Mo<sub>2</sub>Co<sub>2</sub>PtNi (space group P4/mmm)
functional: HSE06
atomic volume: 12.8 Å³/atom

AgSF<sub>6</sub> (space group Fm-3m)
functional: HSE06
Poisson's ratio (Hill): 0.384

NiTe<sub>5</sub> (space group Cmmm), at 1.5 GPa
functional: LDA
near-Fermi-level density of states (DOS, window half-width ≈ 0.2 eV): 0.464 states/eV per atom

HfMo<sub>2</sub>CN<sub>2</sub> (space group I4mm)
functional: MACE-MPA-0 (machine-learned potential)
C<sub>44</sub>: 95.40 GPa
Poisson's ratio (Hill): 0.333
longitudinal wave speed c<sub>L</sub> in a polycrystal: 6.968 km s⁻¹
speed of sound (shear waves, polycrystal): 3.486 km s⁻¹
θ<sub>D</sub>^el: 523.3 K

AlBNP (space group Pmm2), -3% biaxial strain in the (010) plane, other dimensions held
functional: CHGNet 0.3.0 (machine-learned potential)
remark: doubtful: it relaxed to a cell whose proportions differ from the given one's by over 8%
lowest q = 0 optical phonon frequency ν<sub>opt</sub> (minus sign if imaginary): 117.8 cm⁻¹

RbK3Na4S4 (space group I4mm), +3.6% shear strain between [100] and [001]
functional: PBEsol
energy difference ΔE with respect to the unstrained lattice: 1.279 meV/atom
shear stress τ: 0.442 GPa

W<sub>2</sub>MoSi (space group P4<sub>2</sub>/mmc)
functional: PET-OMAD-S (machine-learned potential)
atomic volume: 14.6 Å³/atom

AlIn<sub>3</sub>P<sub>4</sub> (space group P-43m)
functional: HSE06
calculated minimum vertical band gap: 2.059 eV
measured: AlIn3P4 (alloy, P63mc): band gap 2.05 eV (nanostructure, 300 K, cathodoluminescence)

Mg2HfO4 (space group C2/m)
functional: LDA
atomic volume: 12.4 Å³/atom

MgIn2Ru3Ir3Sn3 (space group Imm2)
functional: SevenNet-l3i5 (machine-learned potential)
speed of sound (shear waves, polycrystal): 1.137 km s⁻¹
θ<sub>D</sub>^el: 150.5 K

ZrTaS4 (space group Cm)
functional: rVV10
remark: without LO-TO splitting
highest-frequency Γ mode without LO–TO splitting: 370 cm⁻¹

chalcopyrite lithium indium diselenide
functional: r2SCAN
calculated minimum vertical band gap: 2.120 eV
measured: LiInSe2 (Pna21): band gap 2.86 eV

HfPbSi<sub>2</sub>O<sub>8</sub> (space group I-4m2)
functional: r2SCAN
calculated minimum vertical band gap: 1.901 eV

MgSiO<sub>3</sub> (magnesium metasilicate) (space group Ibam), +2.25% shear strain between [001] and [010]
functional: HSE06
calculated E<sub>gap</sub>: 6.13 eV
measured: unstrained MgSiO3 (enstatite, Pbca): band gap 8.8 eV (300 K, normal-incidence specular reflectance)

BaCN2 (space group R-3m)
functional: PET-OMat-S (machine-learned potential)
atomic volume: 21.1 Å³/atom

Ge<sub>5</sub>C (space group P2<sub>1</sub>), +4.5% uniaxial strain along [010], other dimensions held
functional: WC
near-Fermi-level density of states (DOS, window half-width ≈ 0.4 eV): 0.270 states/eV per atom